Calculated properties

formula  symmetry  case  method  result  lab value
Sc$_2$O$_2$S  P$\bar{3}$m1  -1.5% uniaxial deformation along [0001]  GW (G₀W₀@PBEsol)  computed direct gap E$_g$,dir 4.327 eV  -
Ag$_2$NaTa$_3$O$_9$  P$\bar{3}$m1  -  HSE06 hybrid DFT  computed direct gap E$_g$,dir 3.784 eV  -
Cd$_4$MgS$_4$Se  R3m  +0.8% (11$\bar{2}$0) biaxial strain  rev-vdW-DF2  computed direct gap E$_g$,dir 0.697 eV  -
InGaZnO4  R3m  -3% uniaxial strain along [11-20]  HSE06 hybrid DFT  computed direct gap E$_g$,dir 2.977 eV; strain energy E$_s$ 6.116 meV/atom; σ$_{uniaxial}$ (tensile > 0) -5.665 GPa  unstrained InGaZnO4 (R-3m): band gap = 3.27 eV (powder, optical gap)
RbS$_3$Br  R3m  -  LAK  computed direct gap E$_g$,dir 2.052 eV  -
WO2Cl2  Pmc21  -3% biaxial strain in the (100) plane, other dimensions held  HSE06 hybrid DFT  computed direct gap E$_g$,dir 2.598 eV  unstrained WO2Cl2 (Cc): band gap = 2.8 eV (UV-vis diffuse reflectance)
BiInO$_2$S  P4mm  -  DD-RSH-CAM  computed direct gap E$_g$,dir 3.699 eV  -
CaHgBr2  R-3m  -  DFT (PBEsol)  computed direct gap E$_g$,dir 3.387 eV  -
BeZn3S4  I-42m  -  HSE06 hybrid DFT  computed direct gap E$_g$,dir 4.019 eV  -
zinc-blende BP  F$\bar{4}$3m  -1% (110) biaxial strain  GFN1-xTB (tight binding)  computed direct gap E$_g$,dir 3.072 eV  BP (F-43m): smallest direct gap = 4.25 eV (film, photo- and electroreflectance)
Mg2SnSiN4  I-42m  -  PBEsol+D3(BJ)  computed direct gap E$_g$,dir 1.849 eV  -
PH$_2$F$_3$  Cmcm  at 1.5 GPa  RS-DDH  computed direct gap E$_g$,dir 11.50 eV  -
cubic HfO2  Fm-3m  -  HSE06 hybrid DFT  computed direct gap E$_g$,dir 5.394 eV  HfO2 (monoclinic, P21/c): smallest direct gap = 5.61 eV (powder, 300 K, diffuse reflectance)
Na$_2$WO$_4$  Fd$\bar{3}$m  -  HSE06 hybrid DFT  computed direct gap E$_g$,dir 6.745 eV  -
WMo$_3$Se$_8$  P$\bar{6}$m2  -  HSE06+D3(BJ)  computed direct gap E$_g$,dir 1.901 eV  -
CdPb$_4$SSe$_4$  I$\bar{4}$m2  -  DFT (PBEsol)  computed direct gap E$_g$,dir 0.566 eV  -